Computed values

Formula & Space group & Case & Method & Remark & Result & observed \\
\hline
CsInO2 & P63/mmc & - & WC & - & hole mass (harmonic mean over directions) 0.846 m_e & - \\
Ge$_{2}$Si$_{9}$C & No. 156 & +0.8% biaxial strain in the (0001) plane & PBE+D3 & - & density of states within about 0.4 eV of the Fermi level 0.078 states/eV per atom; energy relative to the unstrained cell 1.602 meV/atom; mean in-plane stress, positive in tension 1.635 GPa & - \\
Ti$_{2}$GaSeS$_{2}$ & No. 5 & +2.4% uniaxial strain along [010], other dimensions held & PBEsol & - & mean distance to the nearest neighbour 2.476 Å; shortest distance from Ga to its first shell of neighbours 2.472 Å; longest distance from Ga to its first shell of neighbours 2.697 Å & - \\
CuSbF$_{4}$ & No. 166 & - & PBE & doubtful & hole mass (harmonic mean over directions) 6.946 m_e & - \\
SiTeO$_{4}$ & No. 65 & - & PBEsol & - & density 5.551 g/cm³; mean distance to the nearest neighbour 1.866 Å; lattice constant a 6.662 Å; lattice constant b 6.687 Å; lattice constant c 2.951 Å; mean distance from the Si site to its 6 nearest neighbours 1.835 Å & - \\
Mn$_{4}$Co$_{8}$Ga$_{3}$Si & No. 166 & - & PBE & - & magnetic moment 1.07 μB per atom & - \\
sphalerite (zinc sulfide) & - & -2.4% uniaxial strain along [110] & Stillinger-Weber (force field) & - & volume 19.7 Å³ per atom & unstrained ZnS (F-43m): volume = 19.84 Å³/atom (diffraction) \\
Ba$_{2}$TiSnO$_{6}$ & No. 123 & -1.2% uniaxial strain along [001] & PBE & - & mean transverse strain 0.316 % & - \\
SnHgSTe & No. 160 & - & PET-OMAD-S (machine-learned potential) & without LO-TO splitting & highest zone-center phonon 215 cm⁻¹ & - \\
Fe$_{2}$GaP & No. 4 & - & r2SCAN & - & magnetic moment 0.75 μB per atom & - \\
TaNbCN & No. 25 & - & PET-OMat-S (machine-learned potential) & without LO-TO splitting & highest zone-center phonon 624 cm⁻¹ & - \\
silicon diselenide & No. 72 & on the lattice of SiS2 & r2SCAN & - & calculated smallest direct gap 1.910 eV & - \\